formula  symmetry  method  result  observed
Ca2TiRuO6  P21/c  r²SCAN  E_f -2.76 eV/atom  -
Ba2GdCu3O6  P4/mmm  r2SCAN+U with the gap of HSE06, with independent particles  k_film(248 nm) 0.39; n (film, λ = 248 nm) 2.48  -
HoCo2Ge2  I4/mmm  GGA-PBEsol  mass density 9.42 g/cm^3; electronic density of states at the Fermi level N(EF) 0.58 per eV per atom  -
hexagonal ReB2  P63/mmc  rev-vdW-DF2  volume 9.1 Å³ per atom  volume 9.08 Å³/atom (diffraction)